formula, space group, case, theory, remark, result, expt.
orthorhombic Li4Bi3, "Immm, no. 71", -, DFT-LDA, -, volume 21.3 Å³ per atom, -
Sn4WO11, P-1, -, r²SCAN, -, net magnetic moment 0.00 μB per atom, -
KNaCu6S4, C2/m, (001) surface, r²SCAN+rVV10, -, surface energy 0.46 J/m², -
orthorhombic WMo2O6, "Pbcn, no. 60", -, "r²SCAN+U with independent particles and r²SCAN+U's gap, where absorption reaches 1 per μm", "by direct transitions alone, 0.14 eV above the indirect gap", photon energy at which absorption reaches 1 per μm 1.74 eV, -
CuMn2P2N5, Cmc21, -, HSE, -, theoretical band gap 3.30 eV, -
rhombohedral MgSiF6, "R-3, no. 148", -, r²SCAN, -, bulk modulus 33 GPa, -
orthorhombic PdSe2, "Pbca, no. 61", "gap: HSE06, wavelength: 273, period: 110, width: 33, height: 165", "Meep, on r²SCAN with the gap of HSE06", -, wire-grid extinction ratio at 273 nm 26.3 dB; wire-grid transmittance at 273 nm 44 %, -
triclinic CaCo6O12, "P-1, no. 2", temperature: 300, HSE, without scattering by spins, lattice thermal conductivity in its best direction at 300 K by the Boltzmann equation in HSE06 46.89 W/(m K); mean lattice thermal conductivity with one isotope of each element at 300 K by the Boltzmann equation in HSE06 30.71 W/(m K); lattice thermal conductivity along a at 300 K by the Boltzmann equation in HSE06 46.65 W/(m K); lattice thermal conductivity along b at 300 K by the Boltzmann equation in HSE06 42.09 W/(m K); lattice thermal conductivity along c at 300 K by the Boltzmann equation in HSE06 17.97 W/(m K), -
orthorhombic RbNaMgBr2Cl2, "Pmc2_1, no. 26", -, r²SCAN, -, volume 27.2 Å³ per atom, -
hexagonal PtO2, "P6_3mc, no. 186", -, HSE06+D3, -, formation energy -0.36 eV per atom, "PtO2 (phase not stated): formation enthalpy -134 kJ/mol, or -0.464 eV/atom (298 K)"
cubic SrTiO3, Pm-3m, -, r²SCAN, -, volume 11.9 Å³ per atom, volume 11.85 Å³/atom (diffraction)
orthorhombic MnGeO4, "Pmn2_1, no. 31", -, r²SCAN, -, largest atomic moment 2.42 μB; magnetisation 0.00 T; lead of parallel spins over the best other order -30 meV per magnetic atom, -
hexagonal Zr2Sn, "P6_3/mmc, no. 194", spin-orbit: if heavy, "the Boltzmann equation for a metal (r²SCAN, scaled by Ziman's formula, with PBEsol's spin-orbit correction)", -, "phonon-limited resistivity at 77 K by Ziman's formula in r2SCAN, with any correction for spin-orbit coupling 8.07 μΩ cm", -
monoclinic SmAcBe2O5, "C2, no. 5", (10-1) face, r²SCAN, -, surface energy 1.21 J/m², -
monoclinic Hg2AsP3, "Pc, no. 7", temperature: 300, r²SCAN+rVV10, -, lattice thermal conductivity in its best direction at 300 K by the Boltzmann equation in r2SCAN 1.45 W/(m K); mean lattice thermal conductivity with one isotope of each element at 300 K by the Boltzmann equation in r2SCAN 1.23 W/(m K); share of the heat-carrying phonons' scattering that is by four-phonon collisions at 300 K by the Boltzmann equation in r2SCAN 20.8 %; free path beyond which half of the heat is carried at 300 K by the Boltzmann equation in r2SCAN 80.7 nm; lattice thermal conductivity along a at 300 K by the Boltzmann equation in r2SCAN 1.43 W/(m K); lattice thermal conductivity along b at 300 K by the Boltzmann equation in r2SCAN 0.98 W/(m K), -
Ti2Rh5Ga, Pbam, -, r²SCAN, -, net magnetic moment 0.00 μB per atom, -
rhombohedral TmBiO3, "R-3, no. 148", -, HSE, 4f levels left out, theoretical least direct gap 3.95 eV; theoretical band gap with spin-orbit coupling 3.74 eV, -
Chevrel-phase Mo3S4, -, -, r²SCAN+rVV10, -, shear modulus 31 GPa; Young's modulus 82 GPa, -
rhombohedral Na3Te2Br, "R-3c, no. 167", -, "Meep, on r²SCAN+rVV10 with the gap of HSE06", -, wire-grid extinction ratio at 193 nm 28.1 dB; wire-grid transmittance at 193 nm 28 %, -
CuGaGeSiAs2P2, P1, -, HSE, -, volume 20.3 Å³ per atom, -
RhPS, P1, -, r²SCAN+rVV10, -, net magnetic moment 0.00 μB per atom, -
hexagonal YAlO3, "P6_3cm, no. 185", temperature: 300, "Boltzmann equation in PET-MAD, on a structure that the potential relaxed and DFT didn't", -, "mean lattice thermal conductivity at 300 K by the Boltzmann equation in a learned potential 8.96 W/(m K); lattice thermal conductivity in its best direction at 300 K by the Boltzmann equation in a learned potential 11.32 W/(m K); lattice thermal conductivity in its worst direction at 300 K by the Boltzmann equation in a learned potential 7.77 W/(m K); ratio of the best direction's lattice thermal conductivity to the worst's at 300 K by the Boltzmann equation in a learned potential 1.46; mean lattice thermal conductivity with one isotope of each element at 300 K by the Boltzmann equation in a learned potential 9.14 W/(m K); mean width of the phonons, as a share of their frequency, at 300 K by the Boltzmann equation in a learned potential 2.40 %", "YAlO3 (orthorhombic, Pnma): thermal conductivity 11 W/(m K)"
orthorhombic MnSnGeO6, "Pna2_1, no. 33", -, r²SCAN+U, -, largest atomic moment 2.57 μB; magnetisation 0.00 T; lead of parallel spins over the best other order -2 meV per magnetic atom, -
tetragonal MgHg2CdS4, "I-42m, no. 121", -, ensemble Monte Carlo (on r²SCAN's valleys corrected by HSE06), -, fall of the electrons' velocity between the field of its maximum and twice that field 28 %; maximum drift velocity of electrons 1.85 10⁷ cm/s; field at which electrons reach 90% of their maximum velocity 48 kV/cm; electron mobility along the field by Monte Carlo 380 cm²/(V s); field at the electrons' peak velocity 63 kV/cm; mean energy of electrons at 100 kV/cm 0.910 eV, -
orthorhombic MgHgAs8, "C222_1, no. 20", -, r²SCAN, -, net magnetic moment 0.00 μB per atom, -
tetragonal CdGa2SnSb4, "I-4, no. 82", -, r²SCAN+rVV10, -, shear modulus 26 GPa; Young's modulus 67 GPa, -
KOsCl6, R-3, -, r²SCAN+rVV10, -, bulk modulus 18 GPa, -
tetragonal TlBa2Hg2V3O12, "I4_1/acd, no. 142", -, HSE, -, theoretical least direct gap 3.23 eV; theoretical band gap with spin-orbit coupling 3.22 eV, -
trigonal Zr3Te2I6, "P-3m1, no. 164", -, r²SCAN+rVV10, -, shear modulus 14 GPa; Young's modulus 36 GPa, -
rhombohedral Sr2ThSi2O8, "R-3m, no. 166", -, r²SCAN+rVV10, without LO-TO splitting, highest zone-center phonon frequency 994 cm⁻¹, -
cubic ZrRuOsSn, "F-43m, no. 216", -, r²SCAN+rVV10, -, shear modulus 122 GPa; Young's modulus 310 GPa, -
Cu2AlBSe4, I-4, -, HSE, -, theoretical least direct gap 2.64 eV, -